First-principles data

Q: What does r²SCAN give for hexagonal-diamond Ge (P63/mmc) (-3% biaxial strain in the (0001) plane)?
A: The volume is 22 Å3/atom.
In the lab, unstrained Ge (Fd-3m) shows a volume of 22.63 Å³/atom (diffraction).

Q: What does MACE-MPA-0 (machine-learned potential) give for NaHZnP2O7 (P-1, triclinic)?
A: The volume is 11 Å3/atom.
Experiment gives it a volume of 10.75 Å³/atom (diffraction).

Task: estimate the PBE+D3(BJ) result for Cs2Ag2Br3Cl3 (Fmm2, orthorhombic).
Answer: volume 30 Å3/atom

Q: What does MACE-MPA-0 (machine-learned potential) give for In2TeS (Ama2, orthorhombic)?
A: The volume is 31 Å3/atom.

Q: What does PBE+D3(BJ) give for InAlPAs (Pmm2, orthorhombic) (at p = 1.5 GPa)?
A: The volume is 24 Å3/atom.

Q: What does GGA-PBEsol give for B2 PtAl?
A: The volume is 14 Å3/atom.

Q: What does SevenNet-l3i5 (machine-learned potential) give for the tin cadmium zinc oxide SnCdZn2O4 (P1, triclinic)?
A: The volume is 15 Å3/atom.

Task: estimate the LDA result for Cs4TiSnCl12 (P4/mmm).
Answer: volume 27 Å3/atom

Q: What does SevenNet-0 (machine-learned potential) give for titanium orthosilicate (TiSiO4) (Fmmm, orthorhombic)?
A: The volume is 22 Å3/atom.

Task: estimate the PET-OMAD-S (machine-learned potential) result for Ag2Cu3InSn2 intermetallic (Pm, monoclinic).
Answer: volume 17 Å3/atom

Q: What does TPSS give for TaIrCoNi intermetallic (Pmmm, orthorhombic)?
A: The volume is 13 Å3/atom.

Task: estimate the GGA-PBEsol result for Fe6PtPd intermetallic (P4/mmm, tetragonal).
Answer: volume 12 Å3/atom

Q: What does Tersoff (force field) give for Ge3Si (Pmn21, orthorhombic)?
A: The volume is 22 Å3/atom.

Q: What does PW91 give for Cd2TeSe (P-4m2)?
A: The volume is 33 Å3/atom.

Q: What does GGA-PBEsol give for Hg4PbSiP4 (Amm2)?
A: The volume is 23 Å3/atom.

Task: estimate the GGA-PBE result for the zirconium titanium silicide ZrTiSi2 (Pmn21, orthorhombic) ((001)-plane biaxial strain: -0.5%).
Answer: volume 16 Å3/atom